Formula; Space group; observed; Method; Calculated electronic band gap [eV]
Sr4Ga6O12(O2); R3; -; hybrid DFT (HSE06); 4.07
Ca3TeSeS; P6_3mc; -; r²SCAN+rVV10; 1.68
Li2CdGeS4; I-4; Li2CdGeS4 (Pmn21): band gap 3.05 eV (powder, diffuse reflectance); DFT (r2SCAN); 3.15
ScInSe2; R3m; -; hybrid DFT (HSE06); 0.39